Calculated properties

zircon-type lutetium orthovanadate
functional: DFT-PBEsol
a-axis length: 7.018 Å
c: 6.187 Å
volumetric mass density: 6.320 g/cm^3
⟨dNN⟩: 1.798 Å
shortest V nearest-neighbour distance: 1.709 Å
largest V–ligand distance in the first coordination shell: 1.709 Å
lab value: a = 7.024, c = 6.229 Å (zircon-type, single crystal, 296 K, single-crystal X-ray diffraction), density 6.266 g/cm³ (zircon-type, single crystal, 296 K, X-ray density, single-crystal X-ray diffraction)

ZnSiN2 in R3m, -0.75% biaxial strain in the (0001) plane
functional: PBE+D3(BJ)
a-axis length: 3.034 Å
c: 15.65 Å
volumetric mass density: 4.848 g/cm^3
⟨dNN⟩: 1.775 Å
shortest Si nearest-neighbour distance: 1.649 Å
largest Si–ligand distance in the first coordination shell: 1.649 Å

anatase TiO2 in I41/amd, -1% biaxial strain in the (001) plane
functional: DFT-PBEsol
a-axis length: 3.736 Å
c: 9.718 Å
volumetric mass density: 3.912 g/cm^3
⟨dNN⟩: 1.917 Å
shortest O nearest-neighbour distance: 1.917 Å
largest O–ligand distance in the first coordination shell: 1.996 Å
lab value: unstrained TiO2 (anatase, I41/amd): a = 3.784, c = 9.515 Å, density 3.894 g/cm³ (298 K)

gray antimony (Sb)
functional: DFT-PBEsol
a-axis length: 4.324 Å
c: 11.04 Å
volumetric mass density: 6.784 g/cm^3
⟨dNN⟩: 2.933 Å
shortest Sb nearest-neighbour distance: 2.933 Å
largest Sb–ligand distance in the first coordination shell: 3.289 Å
lab value: a = 4.31, c = 11.279 Å (powder, 298 K), density 6.69 g/cm³ (300 K)

hcp Hf in P63/mmc, at 2 GPa
functional: DFT-PBEsol
a-axis length: 3.140 Å
c: 4.977 Å
volumetric mass density: 13.95 g/cm^3
⟨dNN⟩: 3.079 Å
shortest Hf nearest-neighbour distance: 3.079 Å
largest Hf–ligand distance in the first coordination shell: 3.140 Å
lab value: Hf (α, hcp, P63/mmc) at ambient pressure: a = 3.195, c = 5.051 Å; Hf (α, hexagonal, P63/mmc) at ambient pressure: density 13.31 g/cm³ (293 K)

GaBNP in P3m1, +3.6% biaxial strain in the (0001) plane
functional: DFT-PBEsol
a-axis length: 3.294 Å
c: 5.311 Å
volumetric mass density: 4.177 g/cm^3
⟨dNN⟩: 1.801 Å
shortest B nearest-neighbour distance: 1.577 Å
largest B–ligand distance in the first coordination shell: 1.577 Å

fcc lead
functional: DFT-PBEsol
a-axis length: 4.926 Å
volumetric mass density: 11.51 g/cm^3
⟨dNN⟩: 3.483 Å
lab value: a = 4.95 Å (fcc (A1), 293 K, 99.99% purity, X-ray diffraction), density 11.34 g/cm³ (at STP)

As1 B1 Ga1 Sb1 in R3m, no. 160, biaxially strained by +1.6% in the (0001) plane
functional: DFT-PBEsol
a-axis length: 3.898 Å
c: 18.96 Å
volumetric mass density: 5.534 g/cm^3
⟨dNN⟩: 2.236 Å
shortest Sb nearest-neighbour distance: 2.362 Å
largest Sb–ligand distance in the first coordination shell: 2.635 Å

Ti2CGe MAX phase in P63/mmc
functional: DFT-PBEsol
a-axis length: 3.053 Å
c: 12.88 Å
volumetric mass density: 5.759 g/cm^3
⟨dNN⟩: 2.258 Å
shortest Ti nearest-neighbour distance: 2.104 Å
largest Ti–ligand distance in the first coordination shell: 2.104 Å
lab value: a = 3.079 Å (powder), density 5.68 g/cm³ (theoretical density from lattice parameters)

Be1 Se2 Zn1 in R3m, no. 160
functional: DFT-PBEsol
a-axis length: 3.806 Å
c: 18.73 Å
volumetric mass density: 4.926 g/cm^3
⟨dNN⟩: 2.276 Å
shortest Be nearest-neighbour distance: 2.209 Å
largest Be–ligand distance in the first coordination shell: 2.297 Å

AlH3 in R-3c
functional: DFT-PBEsol
a-axis length: 4.338 Å
c: 11.77 Å
volumetric mass density: 1.559 g/cm^3
⟨dNN⟩: 1.724 Å
lab value: a = 4.449, c = 11.804 Å (powder), density 1.477 g/cm³ (α)

LaPb3 in Pm-3m
functional: DFT-PBEsol
a-axis length: 4.881 Å
volumetric mass density: 10.86 g/cm^3
⟨dNN⟩: 3.451 Å
shortest Pb nearest-neighbour distance: 3.451 Å
largest Pb–ligand distance in the first coordination shell: 3.451 Å
lab value: a = 4.941 Å (diffraction)

Ca1 Sb2 Zn2 in P3̄m1, no. 164, biaxially strained by +1% in the (0001) plane
functional: DFT-r2SCAN
a-axis length: 4.485 Å
c: 7.412 Å
volumetric mass density: 5.328 g/cm^3
⟨dNN⟩: 2.811 Å
shortest Zn nearest-neighbour distance: 2.708 Å
largest Zn–ligand distance in the first coordination shell: 2.781 Å
lab value: unstrained Ca1 Sb2 Zn2 (P-3m1): a = 4.441 Å

rocksalt strontium telluride, P = 1 GPa
functional: DFT-PBEsol
a-axis length: 6.556 Å
volumetric mass density: 5.072 g/cm^3
⟨dNN⟩: 3.278 Å
shortest Sr nearest-neighbour distance: 3.278 Å
largest Sr–ligand distance in the first coordination shell: 3.278 Å
volume change: -2.604 %
lab value: SrTe (NaCl type, Fm-3m) at ambient pressure: a = 6.66 Å (298 K); SrTe (rock-salt, Fm-3m) at ambient pressure: density 4.83 g/cm³

antifluorite Mg2Sn in Fm-3m, at 0.5 GPa
functional: DFT-PBEsol
a-axis length: 6.717 Å
volumetric mass density: 3.668 g/cm^3
⟨dNN⟩: 2.908 Å
shortest Mg nearest-neighbour distance: 2.908 Å
largest Mg–ligand distance in the first coordination shell: 2.908 Å
volume change: -1.106 %
lab value: Mg2Sn (Fm-3m) at ambient pressure: a = 6.765 Å (300 K); Mg2Sn (antifluorite, Fm-3m) at ambient pressure: density 3.53 g/cm³

4H-Ag in P63/mmc
functional: DFT-PBEsol
a-axis length: 2.854 Å
c: 9.447 Å
volumetric mass density: 10.75 g/cm^3
⟨dNN⟩: 2.854 Å
lab value: a = 2.886, c = 10 Å (diffraction); Ag (Fm-3m): density 10490 kg/m³ (>99% pure)

C4 Si3 Ti1 in P4̄m2, no. 115, biaxially strained by -1% in the (001) plane
functional: DFT-PBEsol
a-axis length: 3.094 Å
c: 9.048 Å
volumetric mass density: 3.453 g/cm^3
⟨dNN⟩: 1.898 Å
shortest Si nearest-neighbour distance: 1.879 Å
largest Si–ligand distance in the first coordination shell: 1.898 Å

platinum(II) sulfide (PtS) in P4₂/mmc, no. 131
functional: DFT-PBEsol
a-axis length: 3.470 Å
c: 6.066 Å
volumetric mass density: 10.32 g/cm^3
⟨dNN⟩: 2.305 Å
shortest S nearest-neighbour distance: 2.305 Å
largest S–ligand distance in the first coordination shell: 2.305 Å
lab value: a = 3.477 Å (tetragonal), density 10.254 g/cm³ (cooperite, 298 K, X-ray diffraction)

C3 Ta2 Zr1 in P3̄m1, no. 164
functional: DFT-PBEsol
a-axis length: 3.187 Å
c: 7.821 Å
volumetric mass density: 11.81 g/cm^3
⟨dNN⟩: 2.239 Å

rorisite (CaFCl), biaxially strained by -3% in the (001) plane
functional: DFT-PBEsol
a-axis length: 3.736 Å
c: 7.084 Å
volumetric mass density: 3.175 g/cm^3
⟨dNN⟩: 2.501 Å
shortest Ca nearest-neighbour distance: 2.313 Å
largest Ca–ligand distance in the first coordination shell: 2.313 Å
lab value: unstrained CaFCl (PbFCl type, P4/nmm): a = 3.894, c = 6.818 Å (single crystal, X-ray diffraction)

Ruddlesden-Popper Ba2SnO4 in I4/mmm, at 4.5 GPa
functional: DFT-PBEsol
a-axis length: 4.098 Å
c: 13.03 Å
volumetric mass density: 6.945 g/cm^3
⟨dNN⟩: 2.193 Å
shortest Sn nearest-neighbour distance: 2.049 Å
largest Sn–ligand distance in the first coordination shell: 2.064 Å
lab value: Ba2SnO4 (I4/mmm): density 6.4 g/cm³ (nanostructure, experimental, nanocrystalline powder, hydrostatic in toluene); Ba2SnO4 (I4/mmm) at ambient pressure: a = 4.13, c = 13.27 Å

S1 Te2 Zn3 in I4̄m2, no. 119
functional: DFT-PBEsol
a-axis length: 4.142 Å
c: 17.37 Å
volumetric mass density: 5.387 g/cm^3
⟨dNN⟩: 2.496 Å

ilmenite CdTiO3 in R-3
functional: DFT-PBEsol
a-axis length: 5.242 Å
c: 14.85 Å
volumetric mass density: 5.873 g/cm^3
⟨dNN⟩: 1.950 Å
lab value: a = 5.248, c = 14.906 Å (ilmenite, low-temperature form), density 5.8 g/cm³ (ilmenite)

Os in P63/mmc, at 3 GPa
functional: DFT-PBEsol
a-axis length: 2.722 Å
c: 4.301 Å
volumetric mass density: 22.89 g/cm^3
⟨dNN⟩: 2.664 Å
shortest Os nearest-neighbour distance: 2.664 Å
largest Os–ligand distance in the first coordination shell: 2.722 Å
lab value: Os (hcp, P63/mmc) at ambient pressure: a = 2.735, c = 4.318 Å; Os (hexagonal, P63/mmc) at ambient pressure: density 22.58 g/cm³ (293 K)